Calculated properties

* MgMnW3N5 (R3m, No. 160): r2SCAN (remark: the magnetic order is undecided) net moment 0.00 μB/atom
* ordered Sn0.1Ge0.9 (P-1, No. 2): r²SCAN+rVV10 bulk modulus 69 GPa
* Zr4Co7Sn4 (P-43m): r2SCAN volume 16.1 Å³/atom
* Sr4As2O (I4/mmm, No. 139): the study of doping limits (r²SCAN+rVV10, against HSE06's band edges) n-type doping limit below the conduction-band bottom -0.46 eV, p-type doping limit above the valence-band top -0.21 eV
* Nb5Hg2Te2 (I4/mmm): r²SCAN+rVV10 net moment 0.00 μB/atom
* Ca4Ti3O10 (Pbca): r2SCAN depth of the self-trapped electron's level 1.05 eV, electron self-trapping energy 0.02 eV, depth of the level of an electron self-trapped on Ti 1.05 eV
* Cd4Ta3SbO14 (Pmma): r2SCAN net moment 0.00 μB/atom
* BaCu2GeSe2S2 (Ama2, No. 40): r2SCAN shear modulus 27 GPa, Young's modulus 69 GPa
* BaSc4Ir3Cu (P4/nmm, No. 129): r2SCAN volume 21.1 Å³/atom
* GaSnSbO6 (P42nm, No. 102): r2SCAN net moment 0.00 μB/atom
* MgS2O7 (P1): NEVPT2 energy of Ni²⁺'s ³T2 band 0.81 eV, energy of Ni²⁺'s ³T1(F) band 1.41 eV, energy of Ni²⁺'s ³T1(P) band 3.10 eV
* Y3GeTe2 (Immm): r²SCAN+rVV10 energy of formation -1.51 eV/atom
* Ca7Al4Ge6 (Cmmm, No. 65): PBEsol net moment 0.00 μB/atom
* cubic disodium tungstate: r²SCAN+U shear modulus 34 GPa, Young's modulus 86 GPa
* Mn5As4 (P-43m, No. 215), (210) facet: r2SCAN surface energy 0.83 J/m2
* Lu2CrO6 (C2/c): r2SCAN density 7.86 g/cm³, energy above competing phases 27 meV/atom, cohesive energy 6.18 eV/atom
* Na2Mg5Al18O32F2 (R-3m): r2SCAN volume 10.5 Å³/atom
* TiMoTe (I4/mmm, No. 139), (001) facet: r2SCAN work function 2.68 eV
* Hf12O23 (P1, No. 1): r2SCAN shear modulus 97 GPa, Young's modulus 247 GPa
* magnesium sulphate (I41/a, No. 88): r2SCAN bulk modulus 44 GPa; vs measured: MgSO4 (Cmcm): bulk modulus = 64.11 GPa (neutron powder diffraction to 6.4 GPa at room temperature)
* CsGe2SiP3 (C2/m, No. 12): HSE06 calculated band gap 1.86 eV
* Ni2CuP2 (Cmcm, No. 63): r2SCAN density 6.22 g/cm³, energy above competing phases 101 meV/atom, cohesive energy 4.29 eV/atom, states at Fermi level 0.46 per eV per atom
* Mg3Sc7N9 (Amm2): r2SCAN volume 11.8 Å³/atom
* CsCu6P2 (I4/mmm, No. 139): r2SCAN volume 17.9 Å³/atom
* Ra3Ba13O16 (Im-3m, No. 229): r2SCAN binding energy of a hydrogen-like donor 1.6 meV, orbital radius of a hydrogen-like donor 50.0 Å, static permittivity that screens a point charge 96.6
* PbSn2GeTe4 (R3m, No. 160): r²SCAN+rVV10 density 6.86 g/cm³, energy above competing phases 23 meV/atom, cohesive energy 3.27 eV/atom
* A15 Zr3Sn, (310) facet: r2SCAN surface energy 1.62 J/m2
* germanium(II) sulfide (Pmmn, No. 59): HSE06 calculated least direct gap 1.68 eV, calculated band gap with spin-orbit coupling 1.11 eV; vs measured: GeS (Pnma): smallest direct gap = 1.59 eV (single crystal, 295 K, photoreflectance), band gap = 1.8 eV (300 K)
* CaMgAl2Si2N6 (Pc, No. 7): r2SCAN calculated band gap 4.45 eV
* half-Heusler TiPdGe, point defect H_i: r²SCAN, against HSE06's band edges defect's donor level, below the conduction-band bottom 0.24 eV, defect's acceptor level, above the valence-band top 0.74 eV, defect's deepest level, from the nearer band edge 0.24 eV
* ScAlTiO5 (Pnma, No. 62), (011) facet: r2SCAN ionization energy 6.25 eV
* CrMoN2 (P63/mmc): r2SCAN largest atomic moment 2.63 μB, magnetisation 0.00 T, size of the spin polarisation at Fermi level 0.00 %, lead of parallel spins over the best other order -136 meV per magnetic atom